1. InAu5Sb2 [P21/m]: HSE06 theoretical band gap 0.00 eV
2. W2CaSrO8 [P2]: HSE06 (remark: doubtful: it includes the strain energy of another functional's geometry) energy of mixing from SrWO4 and CaWO4 in the P2/c structure 8.833 meV/atom
3. Co2La5Ge [Fmmm], neutral vacant Ge site (VGe), periodic cell with 32 atoms: HSE06 density of states within about 0.4 eV of the Fermi level 0.740 states/eV per atom
4. Pt4S3Se5 [Cm], freestanding sheet, 2 layers thick: optB88-vdW (remark: doubtful) electron affinity 4.35 eV
5. FeZrScSi2 [C2/m]: PBEsol density of states within about 0.4 eV of the Fermi level 0.677 states/eV per atom
6. PdPtMg4Ge2 [P-6m2]: r2SCAN theoretical band gap 0.00 eV
7. Zn3CdSe3Te [R3m], Ag-for-Cd substitution (AgCd), 1 out of 4: PBEsol theoretical widest gap near the Fermi level 0.649 eV, theoretical gap between filled and empty levels 0.000 eV
8. orthorhombic MgGeN2: HSE06 theoretical widest gap near the Fermi level 4.178 eV, theoretical gap between filled and empty levels 4.178 eV [measured: MgGeN2 (Pna21): band gap = 4.28 eV (film, optical transmittance)]
9. AlGa3P3Sb [Amm2], neutral Ga on the Al site (GaAl), periodic cell with 32 atoms: DD-PBE0 theoretical widest gap near the Fermi level 0.611 eV, theoretical gap between filled and empty levels 0.611 eV
10. Sb2SeTe2 [P2/m], freestanding sheet, 2 layers thick: SG4 ionization potential 4.81 eV
11. RbHS(010) surface [P21/m], thickness t = 5.0 Å: r2SCAN+D3(BJ) surface energy 0.27 J/m²
12. Ag6Au8Pt [R-3]: HSE06 theoretical band gap 0.00 eV